Computed values

cesium tetrachlorocuprate(II) (Cs₂CuCl₄) (space group Pnma) | revTPSS | volume 34.3 Å³ per atom [expt.: volume = 32.85 Å³/atom (diffraction)]
Ba3ThSe7 (space group Imm2) | SCAN | formation energy -1.88 eV per atom
α-cobalt(II) orthosilicate | PBE0 | elastic constant C33 305 GPa | elastic constant C44 67.2 GPa | elastic constant C66 52.9 GPa
Co2Si (space group Pnma) | revPBE | volume 10.8 Å³ per atom [expt.: volume = 10.89 Å³/atom (diffraction)]